- Ni$_2$Cu$_3$Ag$_3$ (P$\bar{6}$m2): PET-OMat-S (machine-learned potential) VRH shear modulus G 23.60 GPa, VRH-averaged elastic modulus E 66.21 GPa, C$_{11}$ 156.7 GPa, C$_{12}$ 131.6 GPa, C$_{13}$ 59.57 GPa, C$_{33}$ 207.1 GPa
- NbMoS$_4$ (P$\bar{6}$m2): LDA (remark: doubtful: it includes the strain energy of another functional's geometry) formation energy -1.2 eV atom⁻¹
- Sn$_2$Si$_5$C$_2$Ge$_5$ (R3m), +2% uniaxial strain along [0001]: r²SCAN electronic density of states near the Fermi level (within about 0.4 eV) 0.105 states/eV per atom
- Ga$_2$NP (P3m1): PBEsol formation energy -0.2 eV atom⁻¹
- Al3GaO6 (R-3), +2% biaxial strain in the (0001) plane: LAK theoretical direct band gap 5.540 eV [experiment: Al3GaO6 (alloy, R-3c): band gap = 7.88 eV (film, XPS energy-loss onset)]
- HfPtS$_4$ (P2/m), +2% biaxial strain in the (100) plane: PET-OMAD-S+D3(BJ) (machine-learned potential) (remark: without LO-TO splitting) maximum zone-center phonon frequency (no LO-TO splitting) 344 cm-1
- Na2WO4 (Fd-3m), +0.8% biaxial strain in the (001) plane: PBEsol cell volume per atom 14 Å³ per atom [experiment: unstrained Na2WO4 (Fd-3m): volume = 13.59 Å³/atom (298 K, diffraction)]
- MoGeO$_4$ (I$\bar{4}$m2): LDA formation energy -1.9 eV atom⁻¹